DFT results

crystal  space group  case  measured  method  remark  result
CO₂  P3₁21  (0001) slab, d_slab = 7.7 Å  -  DFT (r2SCAN)  doubtful: it includes the strain energy of another functional's geometry  surface formation energy -0.8 J m⁻²
β-Y2Si2O7  C2/m  -  -  TPSS  -  E_form -3.3 eV atom⁻¹
In₂SeS  Cm  isolated sheet, 2L  -  vdW-DF-cx  -  electron affinity χ 4.6 eV
In3GaSe3S  P3m1  neutral Se vacancy (site 1 of 3), 32-atom cell  -  PBE0  -  calculated largest energy gap near the Fermi level 1.603 eV; calculated gap between the highest occupied and lowest unoccupied levels 1.603 eV
Si₂N₂O  Cmc2₁  (110) slab, d_slab = 4.7 Å  -  DFT (r2SCAN)  -  ionization potential 7.0 eV
CaNiPI  R3m  isolated sheet, 2L  -  PBE+D3(BJ)  -  net magnetic moment μ 0.1 μB/atom
Nb₂W₃  C2/m  -  -  SevenNet-0 (machine-learned potential)  -  Voigt–Reuss–Hill shear modulus 32.02 GPa; E_Hill 91.92 GPa
Janus SnSSe  -  isolated sheet, 3L  -  HSE06@PBE  doubtful  electron affinity χ 5.6 eV
HfTiGa4  I-4m2  neutral Hf vacancy, 24-atom cell  -  DFT-PBE  -  density of states within about 0.4 eV of the Fermi energy 0.384 states/eV per atom
WS2  P63/mmc  sheet, 3 layers  WS2 (R3m): electron affinity 3.62 eV (film, 1 layer, inverse photoemission with UPS)  PBE+D3(BJ)  -  electron affinity χ 4.0 eV
InGa₃As₄  Amm2  Zn_In defect, 1-in-4 replacement  -  PET-OMat-S+D3(BJ) (machine-learned potential)  -  ΔE_sub 0.0 eV
MgSn3O4  Pmm2  sheet, 2 layers  -  SevenNet-l3i5+D3(BJ) (machine-learned potential)  -  cleavage energy E_cl 0.4 J m⁻²